When Sn3GeO4 (space group Cm) (at 2 GPa) is calculated with rVV10 (remark: doubtful), the lattice constant b is 4.676 Å and the shortest distance from Ge to its first shell of neighbours is 1.960 Å.
We ran MACE-MPA-0 (machine-learned potential) on epsilon-FeSi-type NiSi and found that its volume is 11.2 Å³/atom. When NiSi (Pnma) is measured, the volume is 12.09 Å³/atom (diffraction).
When InTe (space group P63/mmc) (-3.6% biaxial strain in the (0001) plane) is calculated with PBEsol+D3, the calculated band gap is 0.37 eV. Experimentally, InTe (P63/mmc) has a band gap of 1.8 eV (film, 2 layers, scanning tunnelling spectroscopy).
We ran GGA-PBEsol on ordered Ba₀.₅Sr₀.₅CaSn (space group Pmn2₁, no. 31) (+1.8% shear, axes [001] and [100]) (remark: doubtful: the gap is so narrow that the bands may be inverted) and found that its hole mass (harmonic mean over directions) is 0.319 m_e.
We ran GGA-PBEsol on Na2NbNO6 (space group R32) (at 5 GPa) and found that its calculated band gap is 1.44 eV.
We ran PBEsol+SOC on body-centered cubic Sr (biaxially strained by +1.6% in the (001) plane, cell otherwise fixed) and found that its calculated band gap is 0.00 eV. As measured, unstrained Sr (fcc, Fm-3m) has a band gap of 0 eV (a metal, no gap).
When cubic O₂Ti (space group Fm3̄m, no. 225) is calculated with LDA (VWN), the calculated smallest direct gap is 1.726 eV. As measured, O2Ti (anatase, I41/amd) has a smallest direct gap of 3.98 eV (experiment quoted from earlier work).
We ran PET-OMat-S (machine-learned potential) on CNNbTa (space group R3m, no. 160) and found that its volume is 11.2 Å³/atom.
We ran HSE06@PBE on zinc-blende GaP and found that its calculated smallest direct gap is 2.431 eV. Experimentally, GaP (F-43m) has a smallest direct gap of 2.76 eV (E0 transition).
When Ti (space group Fm-3m) is calculated with LDA, the density of states within about 0.2 eV of the Fermi level is 1.586 states/eV per atom and the mean Fermi velocity is 3.772 10⁵ m/s.
We ran LDA on CN₂Ti₃ (space group Cmcm, no. 63) (remark: doubtful: it includes the strain energy of another functional's geometry) and found that its energy relative to the Cmmm order is -0.398 meV/atom.
We ran PET-OMat-S (machine-learned potential) on Mn3Cu3ZnAl5 (space group P4mm) and found that its elastic constant C44 is 99.98 GPa.
When GaLaTe₃ (space group P3m1, no. 156) is calculated with PBE+D3(BJ), the bulk modulus is 32 GPa.
When a sheet of Sb₂SeTe₂ (in-plane εxx = εyy = +1.2%) is calculated with GGA-PBE, the hole mass (harmonic mean over directions) is 0.453 m_e, the energy relative to the unstrained cell is 2.193 meV/atom and the mean in-plane stress, positive in tension is 0.922 N/m.
We ran GGA-PBEsol on ordered MgS₀.₅Se₀.₅ (space group P4̄m2, no. 115) (ε_[110] = -1%, uniaxial) and found that its lowest optical phonon at the zone centre (negative if imaginary) is 95.31 cm⁻¹, its mean electronic relative permittivity is 4.437 and its long-wavelength refractive index (mean over directions) is 2.106.
We ran PBE+U on BaKO₃V (space group Cmce, no. 64) and found that its magnetic moment is 0.00 μB/atom.
When HfO₈SiSn₂ (space group Pmmm, no. 47) ((001) biaxial strain, ε = -2%) is calculated with GGA-PBE, the calculated smallest direct gap is 1.855 eV.
When ordered Ta₀.₇₅Nb₀.₂₅C (space group Cmmm, no. 65) is calculated with GGA-PBEsol, the volume is 11.0 Å³/atom.
We ran RPBE on MnRhNiGe (space group F-43m) and found that its formation energy is -0.32 eV/atom.
When ordered In₀.₄Ga₀.₂Al₀.₄Sb (space group Cm, no. 8) (biaxially strained by -4.5% in the (001) plane, cell otherwise fixed) is calculated with r²SCAN, the hole mass (harmonic mean over directions) is 0.157 m_e, the energy relative to the unstrained cell is 52.57 meV/atom and the mean in-plane stress, positive in tension is -6.515 GPa.
We ran GGA-PBE on PdGeAs (space group F-43m) (on the lattice of NiGeAs) and found that its lowest optical phonon at the zone centre (negative if imaginary) is 182.4 cm⁻¹.
When Co₃Li₄O₈Ta (space group R3̄m, no. 166) (uniaxial [0001] strain of -4.5%, laterally clamped) is calculated with GGA-PBEsol (remark: doubtful), the magnetic moment is 0.62 μB/atom.
We ran optB88-vdW on O₅Ta₂ (space group Pmm2, no. 25) (uniaxial [010] strain of +3%, laterally clamped) and found that its hole mass (harmonic mean over directions) is 1.822 m_e.
We ran r²SCAN on Ba4La2Fe6O13 (space group Fmmm) and found that its magnetic moment is 0.00 μB/atom.